MgAg2 (Immm) by PBEsol => formation energy -0.18 eV/atom
BaCa2PbO (P4/mmm) by PBEsol => lowest optical phonon at the zone centre (negative if imaginary) 52.31 cm⁻¹
In$_{2}$NP (Pmc2$_{1}$) by PBEsol => volume 19.9 Å³/atom
iron nickel selenide FeNi$_{2}$Se$_{4}$ (Fd$\bar{3}$m) by PBEsol => formation energy -0.30 eV/atom
scandium chloride (R$\bar{3}$) by GW (G0W0 from PBE) => calculated smallest direct gap 6.670 eV
ruthenium cobalt nickel silicide RuCo$_{2}$NiSi$_{8}$ (Cm), +2% uniaxial strain along [001] by PBEsol => longest distance from Ru to its first shell of neighbours 2.452 Å, mean transverse strain -0.699 %
C15 Al$_{2}$Ca (Fd$\bar{3}$m) by PBE => calculated band gap 0.00 eV
scandium titanium oxide Sc$_{2}$Ti$_{2}$O$_{7}$ (C2/m), -0.75% uniaxial strain along [100] by PBEsol => lattice constant a 6.296 Å, lattice constant b 8.917 Å, lattice constant c 5.175 Å, density 3.458 g/cm³, mean distance to the nearest neighbour 1.871 Å, shortest distance from Sc to its first shell of neighbours 2.040 Å
manganese diboride (P6/mmm) by AM05 => density of states within about 0.4 eV of the Fermi level 0.280 states/eV per atom, largest spin moment on one atom 2.168 μB [measured: ordered moment 2.6 μB (for Mn, 77 K)]
C15 NbCr2 (Fd-3m) by PBEsol => density of states within about 0.2 eV of the Fermi level 1.091 states/eV per atom
α-potassium borohydride (F$\bar{4}$3m), +2% uniaxial strain along [110] by PBE => density 1.176 g/cm³, mean distance to the nearest neighbour 1.495 Å, shortest distance from B to its first shell of neighbours 1.230 Å, longest distance from B to its first shell of neighbours 1.231 Å, mean transverse strain -0.506 % [measured: unstrained KBH4 (cubic, F-43m): density 1.178 g/cm³]
ordered In$_{0.75}$Ga$_{0.25}$P (Cm) by PBE => calculated smallest direct gap 0.822 eV [measured: In0.75Ga0.25P (P63mc): band gap 1.6 eV (nanostructure, 10 K, photoluminescence assigned to band-to-band emission)]
TiSO5 (Pnma), -0.8% biaxial strain in the (001) plane by PET-OMAD-S (machine-learned potential) => volume 13.6 Å³/atom [measured: unstrained TiSO5 (Pnma): volume 12.95 Å³/atom (298 K, diffraction)]
β-silicon nitride, +1% biaxial strain in the (10-10) plane by PET-MAD-S 1.6 (machine-learned potential) => volume 10.5 Å³/atom [measured: unstrained Si3N4 (P63/m): volume 10.39 Å³/atom (200 K, diffraction)]
Ti$_{2}$MnIr intermetallic (P4/mmm) by PBEsol => volume 13.5 Å³/atom
AlB2-type VB2 (P6/mmm), -3% biaxial strain in the (0001) plane, other dimensions held by MACE-MPA-0 (machine-learned potential) => energy relative to the unstrained cell 40.78 meV/atom, mean in-plane stress, positive in tension -30.32 GPa
SnHfSi$_{2}$O$_{8}$ (Immm) by PBEsol => calculated band gap 2.51 eV
ScCd2SbO6 (Fm-3m) by PBE => volume 13.0 Å³/atom
In$_{2}$B$_{2}$N$_{3}$As (Cm), at 2.5 GPa by PBE => lattice constant a 12.09 Å, lattice constant b 3.332 Å, lattice constant c 5.570 Å, density 6.015 g/cm³, mean distance to the nearest neighbour 1.750 Å, shortest distance from As to its first shell of neighbours 2.126 Å
Ag3Au3Bi2 (Pm), at 1.5 GPa by PBEsol => density 13.98 g/cm³, mean distance to the nearest neighbour 2.861 Å, mean distance from the Au site to its first shell of neighbours 2.948 Å
mercury lead phosphide Hg$_{2}$PbP$_{2}$ (P$\bar{4}$m2), at 1.5 GPa by PBE => volume 23.5 Å³/atom
indium gallium aluminum nitride InGa$_{4}$AlN$_{6}$ (P3m1), -3% uniaxial strain along [0001] by PBEsol => hole mass (harmonic mean over directions) 0.679 m_e, energy relative to the unstrained cell 10.98 meV/atom, uniaxial stress, positive in tension -9.582 GPa
ordered Ge$_{0.5}$Si$_{0.5}$O$_{2}$ (I$\bar{4}$) by WC => volume 14.6 Å³/atom
ordered Sn$_{0.25}$Si$_{0.75}$O$_{2}$ (Imm2) by mBJ => electron effective mass 0.41 m_e
LiTiO2 (R-3m), on the lattice of LiAlO2 by PBEsol => density of states within about 0.2 eV of the Fermi level 0.339 states/eV per atom, mean Fermi velocity 4.449 10⁵ m/s
osmium (P6$_{3}$/mmc), +1.5% biaxial strain in the (0001) plane by LDA => density of states within about 0.2 eV of the Fermi level 0.588 states/eV per atom, mean Fermi velocity 7.807 10⁵ m/s
MnPdGe (P-62m), spins ferromagnetic by PBE => volume 15.2 Å³/atom [measured: MnPdGe (P-62m): volume 15.17 Å³/atom (diffraction)]
SbNbN$_{2}$Cl$_{2}$ (R3m), +4.5% shear strain between [1-100] and [0001] by optB88-vdW => energy relative to the unstrained cell 1.542 meV/atom, shear stress 0.650 GPa
alpha-LiFeO2-type lithium indium oxide, +2% uniaxial strain along [001], other dimensions held by PBEsol => lowest optical phonon at the zone centre (negative if imaginary) 124.0 cm⁻¹
MoSi$_{7}$C$_{8}$ (R3m), +1% uniaxial strain along [0001], other dimensions held by GFN1-xTB (tight binding) => density of states within about 0.4 eV of the Fermi level 0.126 states/eV per atom
vanadium silicide VSi (Amm2), +1% uniaxial strain along [001], other dimensions held by PBE => density of states within about 0.2 eV of the Fermi level 0.572 states/eV per atom, mean Fermi velocity 4.294 10⁵ m/s
α-beryllium sulfate by r2SCANh => calculated smallest direct gap 9.014 eV